Formula & Symmetry & System & Method & Remark & Theoretical smallest direct gap [eV] & measured \\
\hline
LaYAl$_2$O$_6$ & #44 & +1% isotropic strain within the (001) plane & r²SCAN & - & 4.785 & - \\
PbZnSSe & #156 & at p = 2 GPa & HSE06 & - & 1.558 & - \\
ordered W$_{0.75}$Mo$_{0.25}$S$_{0.75}$Se$_{1.25}$ & #8 & +1.6% isotropic strain within the (100) plane & RPBE & - & 1.341 & - \\
YGaN$_2$ & #156 & at p = 3 GPa & HSE06 & - & 2.128 & - \\
Sc4Al3N7 & R-3m & +1% biaxial strain in the (0001) plane & PBEsol & - & 1.547 & - \\
InOBr & Pmmn & +4.5% uniaxial strain along [010] & PBE+D2 & - & 2.089 & - \\
P$_2$Se$_5$ & #43 & -1.2% isotropic strain within the (100) plane & HSE06 & - & 1.271 & - \\
ordered GeS$_{0.25}$Se$_{0.625}$Te$_{0.125}$ & #6 & -1% uniaxial deformation along [100] & HSE06@PBE & - & 1.006 & - \\
Zn2NCl & P3m1 & +2% biaxial strain in the (0001) plane & HSE06 & - & 1.161 & unstrained Zn2NCl (Pna21): band gap 3.21 eV \\
Zn2GeHfO6 & R3 & +1.6% biaxial strain in the (0001) plane & HSE06 & - & 4.544 & - \\
ordered Sn$_{1.5}$Ge$_{1.5}$As$_4$ & #146 & - & HSE06 & doubtful: the step to a band edge, which was taken from another method's bands, may not hold here & 0.371 & - \\
ordered Al$_{0.5}$Ga$_{0.5}$F$_3$ & #148 & +2.25% biaxial strain in (0001), no Poisson relaxation & HSE06@PBE & - & 7.846 & - \\
ordered Sn$_{0.5}$Ge$_{0.5}$N & #46 & - & PBE0@PBE & - & 2.770 & - \\
SnF2Br2 & Cmmm & +1.2% biaxial strain in the (010) plane & HSE06 & - & 2.696 & - \\
HfTiO4 & P4/nbm & started as P4/nbm & PW91 & - & 2.906 & - \\
K$_2$HgO$_2$ & #139 & -1% uniaxial deformation along [110] & PBE+SOC & - & 1.988 & - \\
orthorhombic SiS$_2$ & - & under uniaxial strain of -2.25% in the [010] direction, other dimensions fixed & HSE06 & - & 4.113 & - \\
BiAlO$_3$ & #140 & fixed LuAlO$_3$ cell & PBEsol & - & 1.747 & - \\
InGa3O6 & Cm & +2.4% uniaxial strain along [001] & HSE06@PBE & - & 3.275 & In0.5Ga1.5O3 (alloy, monoclinic beta-Ga2O3 type (dominant), C2/m): band gap 4.55 eV (film) \\
B1 PbS & - & - & PBEsol & - & 0.193 & smallest direct gap 0.41 eV (rocksalt, 300 K) \\
Sr2HfPbO6 & I4/m & - & PBE & - & 2.508 & - \\
ZrS$_2$ & - & atomically thin sheet, ε$_{biax}$ = -2% in plane & HSE06@PBE & - & 2.848 & - \\
MgGeO2 & P4mm & - & r²SCAN & - & 2.385 & - \\
ordered Sc$_{0.8}$Al$_{0.2}$N & #12 & - & HSE06 & - & 2.441 & - \\
InBN$_2$ & #160 & at p = 10 GPa & HSE06@PBE & - & 1.967 & - \\
AgBiO$_2$ & #15 & fixed KBiO$_2$ cell & HSE06@PBE & - & 2.199 & - \\
In2Ga2AlN5 & C2221 & -1% uniaxial strain along [010] & HSE06@PBE & - & 1.681 & - \\
Sc$_2$BiAlO$_6$ & #146 & - & PBEsol & - & 2.733 & - \\
Ga$_3$PAs$_2$ & #8 & +1% uniaxial deformation along [010] & PBE+D3 & - & 0.549 & - \\
Ge3Si2 & R-3m & -2.4% biaxial strain in the (0001) plane & GFN1-xTB (tight binding) & doubtful: the gap is so narrow that the bands may be crossed or inverted & 0.534 & - \\
ordered Mg$_{0.5}$Cd$_{0.5}$Te & #115 & - & PBEsol & - & 1.426 & - \\
ZrSi$_2$O$_6$ & #5 & fixed GeSi$_2$O$_6$ cell & HSE06 & - & 7.102 & - \\